First-principles data

Within GGA-PBEsol, cubic LaAu4Ag (F-43m, cubic) is found to have a lowest optical phonon at the zone centre (negative if imaginary) of 39.56 cm⁻¹. trigonal ScCsMo2O8 (P-3m1, trigonal) was studied in SCAN (remark: doubtful: it includes the strain energy of another functional's geometry), where its energy of formation equals -2.65 eV per atom. NbNi (Pmma) was studied in GGA-PBEsol, where its density of states within about 0.2 eV of the Fermi level equals 1.093 states/eV per atom and its mean Fermi velocity equals 2.992 10⁵ m/s. tetragonal Bi2FeScO6 (P4/mmm, tetragonal) was studied in DFT-LDA, where its spin polarisation near the Fermi level equals -81.68 %. Au6Pd2Sn3Sb (Pmm2) was studied in GGA-PBEsol, where its volume equals 21.7 Å³ per atom. C6Cl6 (P21/c) was studied in HSE06+D3, where its density equals 1.961 g/cm³, its mean distance to the nearest neighbour equals 1.547 Å, its lattice constant a equals 8.199 Å, its lattice constant b equals 3.933 Å, its lattice constant c equals 16.80 Å and its β of the conventional cell equals 117.1 °. orthorhombic Ba2AuN (Cmcm, orthorhombic) was studied in MACE-MPA-0 (machine-learned potential), where its elastic Debye temperature equals 139.1 K. Sr3MgO4 (Pm-3m) was studied in r²SCAN, where its energy of formation equals -2.77 eV per atom. tetragonal Ru2Co8In5Ga (I4/mmm, tetragonal) was studied in GGA-PBEsol, where its energy of formation equals 0.13 eV per atom. Within r²SCAN, Pb2Hf7O16 (R-3) (+5.4% shear strain between [1-100] and [0001]) (remark: doubtful) is found to have a hole mass (harmonic mean over directions) of 1.073 m_e. Within DFT-LDA, SrBi2S4 (Cmcm) (remark: doubtful: it includes the strain energy of another functional's geometry) is found to have an energy relative to the R3m structure of -186.3 meV/atom. Hf2VRu (P4/mmm) was studied in GGA-PBEsol (remark: not the ground state), where its elastic constant C12 equals 115.2 GPa, its elastic constant C13 equals 120.0 GPa, its elastic constant C33 equals 257.4 GPa, its elastic constant C44 equals 79.08 GPa, its largest spin moment on one atom equals 0.370 μB and its Poisson's ratio (Hill average) equals 0.305. triclinic C18H14O2S2 (P-1, triclinic) (P = 1 GPa) was studied in PET-MAD-S 1.6+D3(BJ) (machine-learned potential), where its lowest optical phonon at the zone centre (negative if imaginary) equals 58.91 cm⁻¹. tetragonal Sr4Sn3O10 (I4/mmm, tetragonal) was studied in HSE, where its lattice constant a equals 4.063 Å, its lattice constant c equals 28.77 Å, its density equals 6.061 g/cm³ and its mean distance to the nearest neighbour equals 2.173 Å. cubic Ni2AgPb (Fm-3m, cubic) was studied in HSE (remark: doubtful: it includes the strain energy of another functional's geometry), where its energy of formation equals 0.15 eV per atom. Within r²SCAN, monoclinic K3NaAu2As2 (Pm, monoclinic) is found to have a volume of 27.9 Å³ per atom. Within HSE, trigonal SrHfN2O8 (P-3, trigonal) is found to have a computed band gap of 5.64 eV. Within BEEF-vdW, tetragonal RbSrCl3 (P4/mbm, tetragonal) is found to have a computed band gap of 5.04 eV. hexagonal CaMgOS (P6_3mc, hexagonal) was studied in r²SCAN, where its volume equals 18.2 Å³ per atom. Within HSE, rhombohedral Y4Pd2ZnGa (R-3m, rhombohedral) is found to have a computed band gap of 0.00 eV. cubic Hf2Co6B (Fm-3m, cubic) was studied in GGA-PBEsol, where its density of states within about 0.2 eV of the Fermi level equals 0.810 states/eV per atom, its spin polarisation near the Fermi level equals 3.02 % and its largest spin moment on one atom equals 0.374 μB. hexagonal Nb2SSi (P6_3/mmc, hexagonal) was studied in GGA-PBEsol, where its lowest optical phonon at the zone centre (negative if imaginary) equals 90.77 cm⁻¹. tetragonal ZrAu5Ag2 (I4/mmm, tetragonal) was studied in GGA-PBEsol, where its reflectance at 589 nm equals 56.90 % and its extinction coefficient at 193 nm equals 1.716. monoclinic Sc2PdSi2 (C2/m, monoclinic) (+2.4% uniaxial deformation along [001], cell otherwise fixed) was studied in MS0 (remark: doubtful: the average over energy may be far from the value at the Fermi level itself, and can even change the other way), where its density of states within about 0.2 eV of the Fermi level equals 0.677 states/eV per atom. Within HSE, cubic Ti2MoRh (Fm-3m, cubic) is found to have a density of states within about 0.2 eV of the Fermi level of 0.597 states/eV per atom and a mean Fermi velocity of 4.924 10⁵ m/s. Within SG4, hexagonal Sc2InSe (P6_3/mmc, hexagonal) is found to have an energy of formation of -1.04 eV per atom. Within rVV10, C4H5NO4Se (P-1) (+2.4% uniaxial strain along [010]) (remark: doubtful: a label or description may not fit the structure that was computed) is found to have an energy relative to the unstrained cell of 0.144 meV/atom and a uniaxial stress, positive in tension of 0.192 GPa. orthorhombic AlGaB4 (Fmm2, orthorhombic) was studied in HSE, where its computed band gap equals 0.00 eV. Within optB88-vdW, tetragonal CrAuPd6 (P4/mmm, tetragonal) (remark: not the ground state) is found to have a density of states within about 0.2 eV of the Fermi level of 1.396 states/eV per atom, a spin polarisation near the Fermi level of 37.88 % and a largest spin moment on one atom of 2.722 μB. monoclinic Ni3Sb4 (C2/m, monoclinic) (P = 5 GPa) was studied in GGA-PBEsol, where its volume equals 17.5 Å³ per atom. Within r²SCAN, trigonal Pt2In3 (P-3m1, trigonal) is found to have a density of states within about 0.2 eV of the Fermi level of 0.224 states/eV per atom. Within HSE, monoclinic barium bismuthate (C2/m, monoclinic) (uniaxial [001] strain of +3%) is found to have a volume of 16.6 Å³ per atom. As measured, unstrained BaBiO3 (C2/m) has a volume of 16.51 Å³/atom (diffraction).